First-principles data

1. KMnCl3 (P4/mbm), (101) surface, 8.1 Å film: PBEsol+DMFT (remark: not the ground state) largest local d moment surviving at long times in the paramagnet 4.859 μB, largest instantaneous d-shell magnetic moment 4.873 μB
2. SrSb2(110) (P2_1/m), d_slab = 12.7 Å: PBEsol mean density of states in a window of roughly ±0.2 eV centred on E_F 0.465 states/eV per atom
3. Ir3PtGa4 (P4/mmm), Ge_Ga defect (14-fold site), sublattice concentration 1/16: r2SCAN lattice parameter a 2.899 Å, lattice parameter c 13.48 Å, average bond length at the dopant site (14 nearest neighbors) 2.799 Å, relative change in volume per atom 0.216 %
4. Zn2SeTe (P3m1), Te_Zn (q = 0) defect (next to 3 Se and 1 Te), supercell size: 36 atoms: PBE0 calculated largest gap near E_F 2.010 eV, calculated highest occupied to lowest unoccupied eigenvalue gap 2.010 eV; vs expt.: undoped ZnSe0.5Te0.5 (alloy, F-43m): band gap 2.12 eV
5. MgMn5Se6 (P-62m): r2SCAN largest atomic spin magnetic moment 4.492 μB
6. TiSi5C6 (R3), In_Ti defect, sublattice concentration 1/4: r2SCAN lattice parameter a 5.458 Å, lattice parameter c 15.19 Å, average bond length at the dopant site (4 nearest neighbors) 2.164 Å, relative change in volume per atom 1.059 %
7. chalcopyrite CuBSe2 (I-42d), Bi_Cu defect, sublattice concentration 1/10: HSE06 calculated largest gap near E_F 1.292 eV, calculated highest occupied to lowest unoccupied eigenvalue gap 0.697 eV
8. Sc2Rh3Ga (P-3m1): rMS-RPBEl mean density of states in a window of roughly ±0.4 eV centred on E_F 0.265 states/eV per atom
9. V2TiMoO8 (Cmm2), (100) surface, 9.7 Å film: r2SCAN+rVV10 (remark: doubtful) surface energy 1.13 J m-2
10. α-NiMoO4 (C2/m), N_O defect (site 3 of 5), x_N = 6.25%: optB88-vdW calculated highest occupied to lowest unoccupied eigenvalue gap 0.100 eV
11. FeCo4Ni7 (P-1): LDA (remark: doubtful: it includes the strain energy of another functional's geometry) E_f 0.02 eV atom⁻¹
12. VMoRu6 (Amm2): HSE06 (remark: doubtful: it includes the strain energy of another functional's geometry) enthalpy of mixing ΔH_mix from the P63/mmc end members VRu3 and MoRu3 16.05 meV per atom
13. W4Mo3(110) (C2/m), d_slab = 8.6 Å: HSEsol calculated VBM–CBM gap 0.00 eV
14. Pd3S (Cmcm), Sb_Pd defect (10-fold site), x_Sb = 8.33%: HSE06 mean density of states in a window of roughly ±0.4 eV centred on E_F 0.355 states/eV per atom
15. Fe2AlSi (Pm-3m), V_Si (q = 0) defect (site 2 of 2), supercell size: 32 atoms: r2SCAN average outward displacement of the defect's nearest neighbors -0.075 Å, greatest distance moved by any host atom 0.075 Å
16. Tl4Br3At (Cmmm), Cd substituting for Tl (next to 2 At and 4 Br), 1 in 16: LDA (remark: doubtful: the moment doesn't fit the electron count, so bands are partly filled on this k-mesh) total spin moment per cell 0.772 μB, largest atomic spin magnetic moment 0.455 μB
17. GaBNP, V_Ga (q = 0) defect in a sheet, supercell size: 32 atoms: HSE06 (remark: doubtful) total spin moment per cell 1 μB
18. UPd2Si2 (Fmmm): PBEsol mean density of states in a window of roughly ±0.4 eV centred on E_F 1.490 states/eV per atom, largest atomic spin magnetic moment 1.851 μB; vs expt.: UPd2Si2 (I4/mmm): ordered moment 2.3 μB (for U)
19. antifluorite Li2S (Fm-3m): PBEsol mean high-frequency relative permittivity 3.965, long-wavelength refractive index n_∞ averaged over polarisation directions 1.991, optical anisotropy Δn (n_e − n_o) 0.000
20. Ir2CuZn (P4mm): LDA mean density of states in a window of roughly ±0.2 eV centred on E_F 0.758 states/eV per atom, avg. Fermi velocity v_F 3.553 10⁵ m/s
21. Pd5AgSi (P4/mmm), Au_Pd defect (12-fold site), sublattice concentration 1/20: SevenNet-l3i5 (machine-learned potential) energy of substitution -0.09 eV
22. Bi2SbTe (R-3m): PBEsol Debye temperature from elastic constants 147.2 K
23. NaLiO2(11-20) (P6_3/mmc), d_slab = 8.2 Å: HSE06 ionization energy 4.66 eV
24. Mg3Pd12Ga (P4/mmm), Cd_Pd defect (site 4 of 5), sublattice concentration 1/24: r2SCAN mean density of states in a window of roughly ±0.4 eV centred on E_F 0.712 states/eV per atom